DFT results

compound; symmetry; lab value; functional; mean atomic volume [Å3/atom]
AlAuSc; P-62c; -; PET-OMAD-S (machine-learned potential); 18.0
Cd3MgS2Te4Zn2; Cm; -; PBEsol; 28.2
MgTe5Y4; I4/m; -; PBEsol; 27.7
Pd4S; P-421c; -; SevenNet-l3i5 (machine-learned potential); 15.3
K2Mg2AsBi; P4mm; -; PET-OMat-S (machine-learned potential); 31.1
Cd3Zn2Se3S2; Cm; -; PBEsol; 24.3
Rb2AgNbS4; Fddd; volume = 29.60 Å³/atom (diffraction); HSE06; 31.0
Br4ClCs2HfI; I4mm; -; PBEsol; 36.0
Mg2N3Ta; C2/m; -; r2SCAN; 10.4
Na2PtS2; Immm; -; r2SCAN; 19.9
AlAs2Ga3InP3; C222; -; PET-OMAD-S (machine-learned potential); 22.2
AlCoCu3; I4mm; -; PBEsol; 11.7